{"compound": "calcium copper iron germanide (CaCuFeGe₂)", "space_group": "I4̄m2, tetragonal", "system": "-1.2% biaxial strain in the (001) plane", "method": "PBEsol", "remark": "not the ground state", "volume per atom [A^3/atom]": 17}
{"compound": "CoB2PbO6", "space_group": "R-3", "method": "PET-OMat-S (machine-learned potential)", "volume per atom [A^3/atom]": 11}
{"compound": "WTl2OF5", "space_group": "I4mm", "method": "r2SCAN", "volume per atom [A^3/atom]": 18}
{"compound": "Ni₅Li₂Sn intermetallic", "space_group": "I4/mmm, tetragonal", "method": "HSE06", "volume per atom [A^3/atom]": 12}
{"compound": "MgGeP2", "space_group": "I-42d", "system": "at 4.5 GPa", "method": "LDA", "volume per atom [A^3/atom]": 20}
{"compound": "Mg2Pb2SSe3", "space_group": "P3m1", "method": "LDA", "volume per atom [A^3/atom]": 29}
{"compound": "Nb₂WMo intermetallic", "space_group": "Fm3̄m, cubic", "method": "HSE06", "volume per atom [A^3/atom]": 17}
{"compound": "NbMoIr₂Co₄ intermetallic", "space_group": "Amm2, orthorhombic", "method": "SevenNet-0 (machine-learned potential)", "volume per atom [A^3/atom]": 13}
{"compound": "CaZn₂Ga intermetallic", "space_group": "R3̄m, rhombohedral", "method": "HSE06", "volume per atom [A^3/atom]": 22}
{"compound": "sodium iron aluminum hydride (NaFeAlH₆)", "space_group": "P312, trigonal", "system": "+0.75% biaxial strain in the (0001) plane", "method": "HSE06", "volume per atom [A^3/atom]": 9}
{"compound": "tantalum telluride (Ta₂Te₃)", "space_group": "C2/m, monoclinic", "system": "-0.5% uniaxial strain along [010]", "method": "r2SCAN+D3(BJ)", "volume per atom [A^3/atom]": 26, "lab value": "unstrained Ta2Te3 (C2/m): volume = 25.83 Å³/atom (diffraction)"}
{"compound": "titanium niobium aluminum carbide (Ti₅NbAl₂C₄)", "space_group": "P3m1, trigonal", "method": "r2SCAN", "volume per atom [A^3/atom]": 13}